DFT results

Q: What does MACE-MPA-0 (machine-learned potential) give for trigonal Cd2MgPAs (P3m1)?
A: The atomic volume is 22.2 Å³ per atom.

Task: estimate the HSEsol result for tetragonal ZnSnO2 (P4mm) (under 3 GPa pressure).
Answer: calculated smallest direct gap 2.341 eV

As measured, Bi2SeTe2 (R-3m) has a formation enthalpy of -101.6 kJ/mol (powder, 298 K, EMF of concentration cells).
Q: What does MACE-MPA-0 (machine-learned potential) give for rhombohedral Bi2SeTe2 (R-3m) (remark: doubtful: it includes the strain energy of another functional's geometry)?
A: The formation energy is -0.32 eV per atom.

Experimentally, TiZrO4 (orthorhombic, Pbcn) has a density of 5.15 g/cm³ (theoretical density from unit cell).
Q: What does DFT (PBEsol) give for monoclinic TiZrO4 (C2/m)?
A: The cell length a is 10.89 Å, the unit-cell edge length b is 3.918 Å, the c-axis length is 7.702 Å, the calculated density is 4.383 g/cm3, the nearest-neighbor distance averaged over all atoms is 1.946 Å and the lattice parameter β (conventional cell) is 110.6 degrees.

Task: estimate the DFT (PBEsol) result for monoclinic Ti3ZrO8 (Cm) (uniaxially strained by +1% along [100]).
Answer: calculated smallest direct gap 2.598 eV

Task: estimate the DFT (PBE) result for cubic AlGd3B (Pm-3m) (in the Gd3AlC lattice).
Answer: DOS within ~0.2 eV of E_F 1.014 states/eV per atom, spin polarization P close to the Fermi level -62.26 % and largest local spin magnetic moment μ_spin 6.850 Bohr magnetons

Task: estimate the r2SCAN meta-GGA result for orthorhombic Sn3Ti2O10 (Cmmm).
Answer: calculated energy band gap 2.22 eV

Q: What does DFT (PBE) give for rhombohedral V2Nb3N5 (R-3m) (under 2 GPa pressure)?
A: The DOS within ~0.2 eV of E_F is 0.637 states/eV per atom.

Q: What does revPBE give for AuBiSSe (R3m) (at 3 GPa)?
A: The m_e* is 0.23 m0.

Task: estimate the GW (G0W0@PBE) result for monoclinic ZnCdMg2O4 (Pm) (biaxial ε_∥ = +2%, (001) plane).
Answer: calculated energy band gap 2.40 eV

Task: estimate the DFT-LDA result for orthorhombic HgZn4Te5 (Imm2).
Answer: bulk modulus 53 GPa

Task: estimate the r2SCAN meta-GGA result for hexagonal NbTaN2 (P-6m2) (remark: doubtful: it includes the strain energy of another functional's geometry).
Answer: formation energy -1.22 eV per atom